[r2SCAN] tetragonal FeGa3 (P42/mnm, #136), Ir atom occupying a Fe lattice site, 1/8 substitution (remark: doubtful): theoretical widest DOS gap near the Fermi level E_F = 0.408 eV, theoretical HOMO-LUMO energy gap ΔE_HL = 0.000 eV
[HISS] monoclinic YSc3Al2N6 (P2/m, #10): theoretical widest DOS gap near the Fermi level E_F = 1.984 eV, theoretical HOMO-LUMO energy gap ΔE_HL = 1.984 eV
[N12] orthorhombic ordered ZnS0.625Se0.375 (Pmm2, #25), Al atom occupying a Zn lattice site (site 4 of 5), 1/16 substitution: theoretical widest DOS gap near the Fermi level E_F = 1.529 eV, theoretical HOMO-LUMO energy gap ΔE_HL = 0.000 eV
[SOGGA] tetragonal YGe2NbO8 (I-4m2, #119), Bi atom occupying a Ge lattice site (site 1 of 2), 1/6 substitution (remark: doubtful): theoretical widest DOS gap near the Fermi level E_F = 1.048 eV
[N12-SX] orthorhombic ordered In0.25Ga0.75As0.375Sb0.625 (Fmm2, #42): theoretical widest DOS gap near the Fermi level E_F = 0.532 eV, theoretical HOMO-LUMO energy gap ΔE_HL = 0.532 eV
[r2SCAN] orthorhombic YAgZrS4 (Imma, #74): theoretical widest DOS gap near the Fermi level E_F = 0.896 eV, theoretical HOMO-LUMO energy gap ΔE_HL = 0.896 eV
[HSE06] cinnabar CdTe (P3121), Mg substituting for Cd, 1 in 12: theoretical widest DOS gap near the Fermi level E_F = 1.030 eV, theoretical HOMO-LUMO energy gap ΔE_HL = 1.030 eV [experiment: undoped CdTe (zinc blende, F-43m): band gap = 1.5 eV]
[PBEsol] cubic BaZrO3, neutral O interstitial, cell size N_atoms = 40: theoretical widest DOS gap near the Fermi level E_F = 2.879 eV, theoretical HOMO-LUMO energy gap ΔE_HL = 2.879 eV [experiment: undoped BaZrO3 (cubic perovskite, Pm-3m): band gap = 5.33 eV]
[HSE06] triclinic ordered In0.125Ga0.75Al0.125P (P1, #1), neutral Al-on-Ga antisite defect (site 5 of 6), cell size N_atoms = 32: theoretical widest DOS gap near the Fermi level E_F = 1.315 eV, theoretical HOMO-LUMO energy gap ΔE_HL = 1.315 eV
[HSE06] orthorhombic KTaO3 (Cmmm, #65), neutral Ta vacancy, cell size N_atoms = 40 (remark: doubtful): theoretical widest DOS gap near the Fermi level E_F = 2.895 eV [experiment: KTaO3 (Pm-3m): band gap = 3.6 eV (n-type)]
[LAK] β-MgMoO4, Sn atom occupying a Mo lattice site (site 2 of 2), 1/4 substitution: theoretical widest DOS gap near the Fermi level E_F = 2.226 eV, theoretical HOMO-LUMO energy gap ΔE_HL = 0.810 eV [experiment: undoped MgMoO4 (C2/m): band gap = 4.97 eV (single crystal, optical absorption edge)]
[HSE06] orthorhombic RbKS (Pnma, #62): theoretical widest DOS gap near the Fermi level E_F = 3.235 eV, theoretical HOMO-LUMO energy gap ΔE_HL = 3.235 eV
[PBEsol] La5GaTe8 (I-4): theoretical widest DOS gap near the Fermi level E_F = 0.863 eV, theoretical HOMO-LUMO energy gap ΔE_HL = 0.863 eV
[HSE06] monoclinic ZnSnSi2O7 (C2/c, #15): theoretical widest DOS gap near the Fermi level E_F = 4.879 eV, theoretical HOMO-LUMO energy gap ΔE_HL = 4.879 eV
[r2SCAN] Cs2NaTlF6 (Fm-3m), O substituting for F, 16.7% O: theoretical widest DOS gap near the Fermi level E_F = 3.293 eV, theoretical HOMO-LUMO energy gap ΔE_HL = 0.000 eV
[GW (G0W0 from r²SCAN)] SrW2O6 (C2/m), neutral O vacancy (site 1 of 2), 27-atom cell: theoretical widest DOS gap near the Fermi level E_F = 1.960 eV, theoretical HOMO-LUMO energy gap ΔE_HL = 1.960 eV
[HSE06] Ga3Al3PAs5 (Pmm2): theoretical widest DOS gap near the Fermi level E_F = 2.046 eV, theoretical HOMO-LUMO energy gap ΔE_HL = 2.046 eV
[HSE06] rhombohedral ZnIn2TiO6 (R3, #146), neutral O vacancy (3-fold site), cell size N_atoms = 40: theoretical widest DOS gap near the Fermi level E_F = 2.606 eV, theoretical HOMO-LUMO energy gap ΔE_HL = 2.606 eV
[HSE06] monoclinic ordered In0.875Ga0.125As0.875Sb0.125 (Cm, #8): theoretical widest DOS gap near the Fermi level E_F = 0.371 eV, theoretical HOMO-LUMO energy gap ΔE_HL = 0.371 eV
[r2SCAN] tetragonal Tl2SeCl2Br4 (I4/m, #87): theoretical widest DOS gap near the Fermi level E_F = 1.950 eV, theoretical HOMO-LUMO energy gap ΔE_HL = 1.950 eV
[HSE06] Cd4ZnS5 (Cm): theoretical widest DOS gap near the Fermi level E_F = 2.231 eV, theoretical HOMO-LUMO energy gap ΔE_HL = 2.231 eV
[PBEsol] rhombohedral K2ScTlI6 (R3, #146), Br atom occupying an I lattice site (site 2 of 2), 1/24 substitution: theoretical widest DOS gap near the Fermi level E_F = 2.119 eV, theoretical HOMO-LUMO energy gap ΔE_HL = 2.119 eV
[r²SCAN0] tetragonal ordered Sn0.5Ge2Si0.5N4 (I-4, #82): theoretical widest DOS gap near the Fermi level E_F = 4.475 eV, theoretical HOMO-LUMO energy gap ΔE_HL = 4.475 eV
[HSE06] K2AgSb (Cmcm), Cd substituting for Ag, 1 in 8: theoretical widest DOS gap near the Fermi level E_F = 1.296 eV, theoretical HOMO-LUMO energy gap ΔE_HL = 0.000 eV